First-principles data

Compound	Symmetry	Method	Result	observed
Sc$_2$MnCuAl$_4$	Amm2, No. 38	SevenNet-l3i5 (machine-learned potential)	bulk elastic modulus 92 GPa	-
stannite Cu2ZnGeS4	I-42m	hybrid DFT (HSE06)	onset energy of strong light absorption (abs. coeff. 10/μm) 3.000 eV; R(589 nm) 20.96 %; refractive index at 589 nm 2.687; optical constant k at λ = 589 nm 0.077; refractive index at 193 nm 2.501; optical constant k at λ = 193 nm 1.324	Cu2ZnGeS4 (I-4): refractive index = 2.65 (at 886 nm, variable-angle spectroscopic ellipsometry)
FeRh$_4$ZnPb$_2$	P4/mmm, No. 123	HSE12	near-Fermi-level density of states (DOS, window half-width ≈ 0.2 eV) 0.211 states/eV per atom; spin polarization P close to the Fermi level -10.72 %; highest spin moment of any atom 3.571 μB	-
ZrRuFeGe	F$\bar{4}$3m, No. 216	SevenNet-0 (machine-learned potential)	C$_{11}$ 184.5 GPa; C$_{12}$ 154.7 GPa; C$_{44}$ -61.96 GPa	-
TiAg	I41/amd	PET-OMat-S (machine-learned potential)	elastic Debye temperature θ$_D$ 307.0 K	-
AgAuZnSiSe$_4$	I$\bar{4}$, No. 82	DFT (r2SCAN)	computed band-gap energy 0.44 eV	-
AgNi$_2$AlTe$_4$	I$\bar{4}$2m, No. 121	DFT-PBEsol	mean atomic volume 25.7 Å³ per atom	-
CdGa2O4	R3m	WC	computed band-gap energy 0.80 eV	CdGa2O4 (Fd-3m): band gap = 3.5 eV (powder, diffuse reflectance)